A nanosheet of MnBi₂Te₄ (+2% biaxial strain in its plane) was studied in GGA-PBEsol, where its net magnetic moment μ equals 0.71 μB per atom.
GaAlAs2 (P3m1) (-0.75% biaxial strain in the (0001) plane) was studied in GGA-PBEsol, where its cell volume per atom equals 22.7 Å^3/atom.
Within GW (G0W0 from PBE), 2H-carborundum (+1.5% biaxial strain in the (0001) plane, other dimensions held) is found to have a calculated VBM–CBM gap of 3.28 eV. Experimentally, unstrained SiC (2H, P63mc) has a band gap of 3.2 eV.
GaInO₃ (R3) was studied in PET-MAD-S 1.6 (machine-learned potential), where its bulk elastic modulus equals 160 GPa.
Within r²SCAN, ordered CdSe₀.₅Te₀.₅ (R3m) is found to have a length of lattice vector a of 4.488 Å, a c-axis lattice parameter of 21.99 Å, a density of 5.602 g cm⁻³ and an average nearest-neighbour interatomic distance of 2.703 Å.
CdAl₂HfO₆ (P3̄m1) (+1.5% biaxial strain in the (0001) plane) was studied in HSE06@PBE, where its calculated lowest direct bandgap equals 3.404 eV.
ordered InGa₀.₅Al₀.₅O₃ (P6̄m2) (+1.5% uniaxial strain along [0001]) was studied in GGA-PBE, where its cell volume per atom equals 11.8 Å^3/atom.
Within GGA-PBEsol, a nanosheet of Ga₂SSeTe (remark: doubtful) is found to have a vacuum work function of 5.47 eV.
CrVTe₄ (P2/m) was studied in LDA (VWN), where its electronic DOS in a window of about ±0.2 eV centered on the Fermi energy equals 0.781 states/eV per atom, its spin polarisation near the Fermi level equals 67.93 % and its maximum local spin moment equals 2.611 μB.
Within SevenNet-l3i5 (machine-learned potential), ordered Hf₀.₅Zr₀.₅N (P4/mmm) (-1% uniaxial strain along [110]) is found to have an elastic strain energy of 1.657 meV per atom and a tension-positive uniaxial stress of -4.501 GPa.
ordered CuIn₀.₅Ga₀.₅Se₂ (I4̄) was studied in MACE-MPA-0 (machine-learned potential), where its cell volume per atom equals 24.0 Å^3/atom.
Within PBE+D3(BJ), W₃ZrS₄Se₄ (P6̄m2) (-2.4% biaxial strain in the (0001) plane) is found to have a cell volume per atom of 18.7 Å^3/atom.
Within PBE+U, EuPtGa (Pnma) is found to have a length of lattice vector a of 7.352 Å, a b-axis lattice constant of 4.533 Å and a c-axis lattice parameter of 7.863 Å.
Nb₃Ru₂Al₃ (Pmm2) was studied in revTPSS, where its electronic DOS in a window of about ±0.2 eV centered on the Fermi energy equals 0.622 states/eV per atom.
Au₄InBi (R3) (-3% uniaxial strain along [0001]) was studied in PET-MAD-S 1.6 (machine-learned potential) (remark: without LO-TO splitting), where its maximum zone-center phonon frequency (no LO-TO splitting) equals 172 1/cm.
cubic potassium tantalum oxide was studied in MACE-MPA-0 (machine-learned potential), where its ΔHf equals -2.82 eV/atom. In experiments on KTaO3 (Pm-3m), the formation enthalpy is -2.919 eV/atom (perovskite, powder, calorimetry).